DFT results

MS2 predicts that InAsO$_4$ (indium orthoarsenate) (space group C222$_1$) (remark: doubtful: it relaxed to a cell whose proportions differ from the given one's by over 8%) has a V/N of 14.4 Å³ per atom.
r2SCAN predicts that Fe$_2$CrCSn (space group P4/mmm) (-2% biaxial strain in the (001) plane) (remark: doubtful) has a V/N of 12.0 Å³ per atom.
HSE06 predicts that RhRu$_7$ (space group Fm-3m) has a formation energy from the elements of 0.13 eV/atom.
PBEsol gives Am$_2$O$_2$BrCl (space group P4mm) (+3% biaxial strain in the (100) plane) a maximum spin magnetic moment on a single atom of 6.037 Bohr magnetons, an E$_{strained}$ − E$_{unstrained}$ of 9.105 meV per atom and an average in-plane normal stress (+ tensile, − compressive) of 2.784 GPa.
LDA (VWN) gives Zn2InSb2 (space group I4/mmm) (+2.4% biaxial strain in the (110) plane) a theoretical band gap of 0.00 eV.
HSE06 predicts that Mg2CdHg2Te5 (space group C222) has a V/N of 34.7 Å³ per atom.
QSGW gives KMg$_4$PAs$_2$ (space group P4/mmm) (at 3 GPa) a theoretical band gap of 1.79 eV.
PBEsol predicts that Sn5SiGe6 (space group P3m1) has a formation energy from the elements of 0.06 eV/atom.
PBEsol predicts that Ge$_2$ZrSnO$_6$ (space group Pm) has a crystal density of 5.467 g/cc, an avg. NN distance r$_{NN}$ of 1.954 Å, a cell length a of 4.158 Å, a unit cell dimension b of 3.985 Å, a c of 8.277 Å and a conventional unit-cell parameter β of 92.04 deg.
r2SCAN gives Mg$_3$Pd$_4$Ga$_2$ (space group P-3m1) (-2.4% biaxial strain in the (0001) plane) a strain perpendicular to the (0001) plane of 1.904 %.
PBEsol predicts that ZrNbGe$_2$ (space group P-6m2) (at 5 GPa) has a power reflection coefficient at 589 nm of 43.43 %, a RI at 589 nm of 3.287, an optical extinction coefficient at a wavelength of 589 nm of 2.205, a RI at 193 nm of 2.188 and an optical extinction coefficient at a wavelength of 193 nm of 2.091.
B1WC predicts that SrPb$_3$Po$_4$ (space group Pm-3m) has a theoretical lowest direct bandgap of 1.069 eV.
r2SCAN predicts that Sc$_4$Al$_2$O (space group I4/mmm) has a crystal density of 3.042 g/cc, an avg. NN distance r$_{NN}$ of 2.458 Å, a cell length a of 4.268 Å, a c of 14.97 Å and an Al-site bond length averaged over the 9 nearest neighbours of 3.005 Å.
r2SCAN predicts that Y$_2$BiO$_2$ (space group I4/mmm) (+2.4% uniaxial strain along [100]) has a c of 13.46 Å, a crystal density of 6.849 g/cc, an avg. NN distance r$_{NN}$ of 2.481 Å, a minimum first-shell distance around O of 2.210 Å, a d$_{max}$ from O to its first coordination shell of 2.248 Å and an average Poisson strain of -0.900 %. Experiment gives unstrained Y2BiO2 (I4/mmm) c = 13.25 Å (powder).
OFR2 predicts that Ta2Nb3Hg (space group Cmmm) has a V/N of 17.9 Å³ per atom.
PBEsol gives Cs2NiTeO6 (space group P-3m1) (on the lattice of Cs2PdTeO6) a Voigt–Reuss–Hill shear modulus of 18.00 GPa, a modulus of elasticity (Hill average) of 44.93 GPa, an elastic tensor component C$_{11}$ of 38.85 GPa, an elastic tensor component C$_{12}$ of 16.76 GPa and an elastic tensor component C$_{13}$ of 1.50 GPa.
DD-RSH-CAM gives Ba$_2$PbWO$_6$ (space group C2/m) a theoretical band gap of 3.30 eV.
MACE-MPA-0 (machine-learned potential) predicts that Co$_2$NiAg$_3$ (space group P3m1) (+1% biaxial strain in the (0001) plane) has a V/N of 14.9 Å³ per atom.
r2SCAN gives NbMnPd$_6$ (space group P4/mmm) a lowest zone-centre optic mode frequency (negative when imaginary) of 85.14 cm^-1.
BEEF-vdW predicts that Ta$_2$Se (space group P4/nmm) (-2% biaxial strain in the (001) plane) has a N(E) within ~0.2 eV of E$_F$ of 0.763 states/eV per atom and an average in-plane normal stress (+ tensile, − compressive) of -5.846 GPa.
HSEsol gives In$_3$GaTa$_4$O$_{16}$ (space group C2) (on the lattice of In3GaV4O16) a theoretical band gap of 5.59 eV.
mBEEF predicts that Ti$_2$MnRu$_3$ (space group P4/mmm) (remark: doubtful: it includes the strain energy of another functional's geometry) has a formation energy from the elements of -0.58 eV/atom.
PBEsol predicts that NaIn3As2S2 (space group P-4m2) (remark: without LO-TO splitting) has an ω$_{max}$(Γ) of 285 cm^-1.
PBEsol gives CoRhAs2 (space group P21/m) a formation energy from the elements of -0.42 eV/atom.
PET-OMat-S (machine-learned potential) predicts that Rh$_2$Ni$_3$ (space group Immm) has a formation energy from the elements of 0.04 eV/atom.
MS-PBEl predicts that CsTiI3 (space group P63/mmc) has a N(E) within ~0.2 eV of E$_F$ of 0.742 states/eV per atom, a spin polarization around the Fermi energy of 100 % and a maximum spin magnetic moment on a single atom of 1.552 Bohr magnetons.
PBEsol predicts that In4SiS4 (space group Cc) (+2% uniaxial strain along [010], other dimensions held) has a theoretical lowest direct bandgap of 0.728 eV.
MS-PBEl predicts that Rh$_3$MnAs$_4$ (space group Pm) (remark: doubtful) has a V/N of 15.2 Å³ per atom.
r2SCAN+D3(BJ) predicts that SiTe (silicon monotelluride) (space group Imma) has a N(E) within ~0.2 eV of E$_F$ of 0.105 states/eV per atom.
MS2 predicts that CO2 (space group Pa-3) (at 2 GPa) has a conduction-band effective mass of 0.71 mₑ.
PBEsol+SOC predicts that Sc$_2$CrNi$_9$ (space group P4/mmm) (+1.5% uniaxial strain along [001], other dimensions held) has a theoretical band gap of 0.00 eV.
HSE06 predicts that Mg4Au3Ge (space group R-3m) has a N(E) within ~0.2 eV of E$_F$ of 0.230 states/eV per atom.